First-principles data

DFT-PBEsol gives B2Ru3Y (P6/mmm) a net magnetic moment of 0.0 μB/atom.
DFT-r2SCAN gives zinc-blende ZnO a net magnetic moment of 0.0 μB/atom. Experimentally, ZnO (P63mc) has a saturation moment per atom of 0.0045 μB (298 K, defect-induced magnetism, 480 nm thick film, maximum versus thickness; bulk is diamagnetic, SQUID magnetometry).
r2SCAN+rVV10 gives Nd5P8Th3 (R-3m) (remark: 4f moments left out) a net magnetic moment of 0.0 μB/atom.
DFT-r2SCAN gives alpha″-Fe8N a net magnetic moment of 2.3 μB/atom. Experimentally, it has a saturation moment per atom of 2.09 μB (α'').
DFT-r2SCAN gives NaGeIO6 (P312) a net magnetic moment of 0.0 μB/atom.
vdW-DF3-opt2 gives GeSc5Te5 (C2/m) a net magnetic moment of 0.0 μB/atom.
DFT-r2SCAN gives Cd3STe2 (Imm2) a net magnetic moment of 0.0 μB/atom.
r2SCAN+U predicts that MnNi3O6 (Cmmm) has a net magnetic moment of 0.5 μB/atom.
r2SCAN+rVV10 gives AgGeP3Si (Cc) a net magnetic moment of 0.0 μB/atom.
DFT-r2SCAN predicts that Si4Y2Zr3 (P41212) has a net magnetic moment of 0.0 μB/atom.
r2SCAN+rVV10 predicts that AuNiSn2 (P-3m1) has a net magnetic moment of 0.0 μB/atom.
DFT-r2SCAN predicts that defect chalcopyrite mercury gallium telluride has a net magnetic moment of 0.0 μB/atom.
DFT-r2SCAN gives O8PbSn3 (Immm) a net magnetic moment of 0.0 μB/atom.
DFT-r2SCAN gives Y2Fe3Al (R-3m) a net magnetic moment of 0.0 μB/atom.
DFT-r2SCAN gives InS (P63/mmc) a net magnetic moment of 0.0 μB/atom.
DFT-r2SCAN gives NaMgBO3 (C2/m) a net magnetic moment of 0.0 μB/atom.
DFT-r2SCAN predicts that Fe3Co (P4/mmm) has a net magnetic moment of 2.4 μB/atom. When Fe0.75Co0.25 (alloy, Im-3m) is measured, the saturation moment per atom is 2.45 μB (magnetization).
DFT-r2SCAN predicts that Ba2YCu3O7 (Pmmm) has a net magnetic moment of 0.0 μB/atom.
DFT-r2SCAN gives Ge2K2O7Pb2 (P-3) a net magnetic moment of 0.0 μB/atom.
DFT-r2SCAN gives Ce6NbO12 (R-3) (remark: the magnetic order is undecided) a net magnetic moment of 0.3 μB/atom.
r2SCANh gives chalcopyrite CuAlS2 (I-42d) a net magnetic moment of 0.0 μB/atom.
DFT-r2SCAN predicts that La2O9SiTi2 (C2/m) has a net magnetic moment of 0.0 μB/atom.
DFT-r2SCAN predicts that Co2La9Pb3 (P-3m1) has a net magnetic moment of 0.0 μB/atom.
r2SCAN+rVV10 gives Ta3Ni7 (C2/m) a net magnetic moment of 0.0 μB/atom.
optB86b-vdW gives Ba3IrAu (R3) a net magnetic moment of 0.0 μB/atom.
DFT-r2SCAN gives rutile tantalum dioxide a net magnetic moment of 0.0 μB/atom.
DFT-r2SCAN predicts that Ag3Se3Sm (R-3) (remark: 4f moments left out) has a net magnetic moment of 0.0 μB/atom.
DFT-r2SCAN predicts that Al2GeSe (I-42d) has a net magnetic moment of 0.0 μB/atom.
r2SCAN+rVV10 gives Pb2Te3 (C2/c) a net magnetic moment of 0.0 μB/atom.
r2SCAN+rVV10 gives cherepanovite (rhodium monoarsenide) a net magnetic moment of 0.0 μB/atom.
DFT-r2SCAN gives Lu2CdSe4 (Fd-3m) a net magnetic moment of 0.0 μB/atom.
DFT-r2SCAN predicts that Zr2Se (P63/mmc) has a net magnetic moment of 0.0 μB/atom.